Simulation summary

formula  symmetry  system  observed  functional  remark  result
Zn2Fe(CN)6  P-31m  -  Zn2Fe(CN)6 (phase not stated): formation enthalpy = 49.4 kcal/mol, or 0.143 eV/atom (298 K)  r2SCAN+rVV10  -  formation energy 0.13 eV per atom
antifluorite Li$_2$Se  -  -  formation enthalpy = -442.3 kJ/mol (calorimetry)  r2SCANh  -  formation energy -1.46 eV per atom
Cr$_2$AsO$_6$  C2/m  -  -  DFT (r2SCAN)  -  density 5.36 g/cm³; cohesive energy 4.92 eV/atom
CsPd$_2$As$_2$  P4/mmm  -  -  DFT (r2SCAN)  -  largest atomic moment 0.14 μB; magnetisation 0.04 T; size of the spin polarisation at Fermi level 49 %; lead of parallel spins over the best other order 2 meV per magnetic atom
Fe$_3$Ir$_2$  P$\bar{3}$m1  -  -  DFT (r2SCAN)  -  theoretical band gap 0.00 eV
wurtzite-derived BeSiN$_2$  -  -  volume = 8.36 Å³/atom (diffraction)  r2SCAN+rVV10  -  volume 8.3 Å³ per atom
ZnNi2F6  P-31m  -  -  r2SCAN+rVV10  -  volume 10.8 Å³ per atom
Lu$_5$Fe$_2$O$_{12}$  C2  -  -  r2SCAN+U  -  magnetic moment 0.37 μB per atom
defect chalcopyrite HgGa$_2$S$_4$  -  -  -  r2SCAN+rVV10  -  magnetic moment 0.00 μB per atom
RbSbTe$_2$  R$\bar{3}$m  -  -  r2SCAN+rVV10  -  magnetic moment 0.00 μB per atom
RbSrF$_3$  R$\bar{3}$  -  -  hybrid DFT (HSE06)  -  theoretical band gap 7.98 eV
AlCrF$_6$  R$\bar{3}$  -  -  r2SCAN+U  -  bulk modulus 43 GPa
In$_9$Pb$_2$Bi$_9$  R3m  -  -  DFT (r2SCAN)  -  density 7.10 g/cm³; energy above competing phases 24 meV/atom; cohesive energy 2.44 eV/atom; states at Fermi level 0.09 per eV per atom
KCoCrF6  I-4m2  -  -  DFT (r2SCAN)  -  volume 13.6 Å³ per atom
SrLa$_2$O$_3$(O$_2$)  P6$_3$/mmc  -  -  DFT (r2SCAN)  -  theoretical band gap 3.66 eV
YCu$_3$Te$_3$  R$\bar{3}$  -  YCu3Te3 (trigonal, P-3): band gap = 0.72 eV (thermal gap from conductivity)  hybrid DFT (HSE06)  -  theoretical band gap 1.31 eV
Na$_3$Fe$_2$N$_4$  Pnma  -  -  DFT (r2SCAN)  -  volume 13.2 Å³ per atom
Nd$_{13}$Rh$_4$Sb$_9$Te$_4$  R3  spin polarization neglected  -  DFT (r2SCAN)  -  density 7.17 g/cm³; states at Fermi level 0.132 per eV per atom
TlFe(SO$_4$)$_2$  R$\bar{3}$  -  -  DFT (r2SCAN)  -  theoretical least direct gap 1.92 eV
K$_2$AsH  Cmcm  -  -  hybrid DFT (HSE06)  -  theoretical least direct gap 1.89 eV
Cs$_2$PbCl$_6$  Fm$\bar{3}$m  -  -  DD-r2SCANH with spin-orbit coupling  -  theoretical band gap 3.80 eV
Cr$_5$V$_3$O$_{16}$  P1  -  -  r2SCAN+U  -  magnetic moment 0.54 μB per atom
FeB-type TiSi  Pnma  -  formation enthalpy = -164.6 kJ/mol (298 K)  the RPA on formation and cohesion (on PBEsol's orbitals)  from hcp Ti  formation energy by the RPA -0.71 eV per atom
La$_4$Y$_2$O$_9$  C2/m  -  -  DFT (PBE)  -  formation energy -3.44 eV per atom
wurtz-stannite AgCd$_2$GaS$_4$  -  -  density = 4.7557 g/cm³ (orthorhombic, X-ray density)  DFT (r2SCAN)  -  density 4.70 g/cm³; energy above competing phases -1 meV/atom; cohesive energy 3.17 eV/atom
PtS$_2$  Pbca  -  PtS2 (P-3m1): formation enthalpy = -108.8 kJ/mol, or -0.3759 eV/atom  r2SCAN+rVV10  -  formation energy -0.37 eV per atom
Cs$_2$AgGaBr$_6$  I$\bar{4}$2m  -  -  HSEsol  -  volume 40.6 Å³ per atom
Mg$_2$MnPCl$_3$  P3m1  -  -  r2SCAN+rVV10  -  largest atomic moment 3.59 μB; magnetisation 0.00 T; lead of parallel spins over the best other order -340 meV per magnetic atom
Sr$_3$CoO$_5$  P6$_3$  -  -  DFT (r2SCAN)  the magnetic order is undecided  magnetic moment 0.00 μB per atom
Na$_7$Cu$_2$F$_{11}$  P$\bar{1}$  -  -  DFT (r2SCAN)  -  formation energy -2.56 eV per atom
CuAlTe$_2$  Pna2$_1$  -  CuAlTe2 (I-42d): band gap = 2.06 eV  hybrid DFT (HSE06)  -  theoretical least direct gap 2.27 eV
LuZnAsO  P4/nmm  -  -  hybrid DFT (HSE06)  -  formation energy -1.88 eV per atom